Calculated properties

* copper aluminum selenide (CuAlSe2) (P42/m), (101) face, film thickness 8.3 Å: HSE12 (remark: doubtful: it includes the strain energy of another functional's geometry) surface energy 0.38 J/m2
* YPd6Sb (P4/mmm), Pb substituting for Sb, 1 in 4: PBEsol substitution energy E_sub 0.36 eV
* cobalt nickel telluride (CoNi2Te2) (Ibam), (110) face, film thickness 10.3 Å: r2SCAN WF 4.42 eV
* TaSrNO2 (I4cm), S atom occupying a N lattice site (S(N)), 1/8 substitution: LDA (remark: doubtful: it includes the strain energy of another functional's geometry) substitution energy E_sub 0.68 eV
* titanium chromium aluminum carbide (TiCr2AlC2) (P63/mmc), Si atom occupying a C lattice site (Si(C)), 1/16 substitution: r²SCAN+rVV10 DOS near EF (about ±0.4 eV) 0.454 states/eV per atom, spin polarization near EF 32.93 %, total magnetic moment per cell 29.42 μB, maximum atom-resolved spin moment 2.010 μB
* B1 PuS: MACE-MPA-0 (machine-learned potential) cell volume per atom 22.0 Å^3/atom; vs observed: volume = 21.27 Å³/atom (diffraction)
* lanthanum lutetium oxide (LaLuO3) (P3m1): HSE06 calculated direct band gap 5.952 eV; vs observed: LaLuO3 (perovskite, Pnma): optical gap = 5.6 eV
* tantalum tungsten nitride (TaWN) (P3m1): r2SCAN cell volume per atom 12.8 Å^3/atom
* yttrium scandium aluminum nitride (YScAlN3) (Cm): MACE-MPA-0 (machine-learned potential) bulk modulus B 140 GPa
* Ag2Sn2SiGe3Te8 (C2/m): r2SCAN E_form -0.04 eV per atom
* strontium nickel hydride (Sr2NiH5) (I4mm), (100) face, film thickness 5.2 Å: optB88-vdW calculated bandgap 0.00 eV
* vanadium chromium boride (VCrB2) (Amm2), neutral vanadium-site vacancy (v(V)), 28-atom cell, μi = μi(pure element): PBEsol formation energy 3.81 eV
* barium tungsten oxide (BaWO4) (C2/c), Ge atom occupying a W lattice site (Ge(W)), 1/4 substitution: PBEsol total magnetic moment per cell 2 μB, maximum atom-resolved spin moment 0.423 μB
* Zr2Si2TeSe (P4mm): HSE06 DOS near EF (about ±0.4 eV) 0.132 states/eV per atom, G_Hill 54.27 GPa, Young's modulus (Voigt–Reuss–Hill average) 125.2 GPa, second-order elastic constant C11 220.9 GPa, second-order elastic constant C12 47.65 GPa, second-order elastic constant C13 38.79 GPa
* alpha-quartz GeO2 (P3121), Pd substituting for Ge, 1 in 9: PBEsol total magnetic moment per cell 2 μB, maximum atom-resolved spin moment 0.743 μB
* MnCoS2 (P-4m2), sheet, 2 layers: r²SCAN+D3(BJ) ⟨dNN⟩ 2.161 Å, thickness excluding van der Waals radii 7.517 Å, mean interlayer distance 5.063 Å
* Ca4N2ClI(11-20) surface (R-3m), film thickness 7.4 Å: r²SCAN+SOC (remark: doubtful: it includes the strain energy of another functional's geometry) surface energy 0.78 J/m2
* AgNa2AsS4(100) surface (I-4), film thickness 7.0 Å: r2SCAN ionization potential 6.08 eV
* Lu3AlN (Pm-3m): r2SCAN spectral reflectance at 589 nm 53.55 %, real part of the complex refractive index at 589 nm 3.904, real part of the complex refractive index at 193 nm 1.229, extinction coefficient k at 193 nm 1.591
* intermetallic Pd3Au (I4/mmm), neutral Pd-site vacancy (V(Pd)) (site 1 of 2), Au-rich limit, 32-atom supercell: r2SCAN formation energy 1.00 eV
* intermetallic PtNi6(11-20) surface (R-3m), film thickness 5.1 Å: PBEsol DOS near EF (about ±0.2 eV) 1.971 states/eV per atom, spin polarization near EF -80.88 %, maximum atom-resolved spin moment 0.830 μB
* indium telluride (In2Te) (C2/m), (100) face, film thickness 12.9 Å: PBEsol ⟨dNN⟩ 2.988 Å, slab thickness d between the centres of the outermost atoms 11.23 Å, min. internuclear distance 2.925 Å
* BeZnSn2As4 (I-4): PBEsol θD^el 303.4 K
* vanadium aluminum fluoride (VAlF5) (Immm), (001) face, film thickness 7.6 Å: HSEsol maximum atom-resolved spin moment 2.371 μB
* Cr3Si-type SnMo3, Ir atom occupying a Sn lattice site (Ir(Sn)), 1/8 substitution: r²SCAN+SOC DOS near EF (about ±0.4 eV) 0.599 states/eV per atom
* intermetallic MnNiCu2 (I4/mmm), Fe atom occupying a Mn lattice site (Fe(Mn)), 1/9 substitution: r²SCAN+rVV10 substitution energy E_sub 0.57 eV
* strontium palladium antimonide (SrPdSb), (11-20)-oriented film, thickness ≈ 9 Å, indices referred to the ordered cell, As substituted for the outermost Sb: BLYP WF 3.01 eV
* lithium strontium arsenide (Li4SrAs2) (R-3m), (11-20) face, film thickness 8.7 Å: r2SCAN EA 2.35 eV
* silver zinc gallium sulfide (AgZn2GaS4), (100)-oriented film, thickness ≈ 11 Å, indexed as {110} in the underlying tetragonal cell, Se substituted for the outermost S: HSE06 ionization potential 6.38 eV
* intermetallic LaRhIn(10-10) surface (P-62m), film thickness 13.1 Å: HSE06 DOS near EF (about ±0.2 eV) 0.561 states/eV per atom
* aluminum silicide (Al8Si) (I4/mmm), (101) face, film thickness 7.2 Å: r2SCAN ⟨dNN⟩ 2.700 Å, slab thickness d between the centres of the outermost atoms 5.925 Å, min. internuclear distance 2.684 Å
* intermetallic PdCuAgAu5 (C2/c): r2SCAN (remark: doubtful: the k-mesh, or the interpolation on it, may be too coarse) lattice parameter a 5.672 Å, cell parameter along the b axis 16.46 Å, lattice parameter c 5.656 Å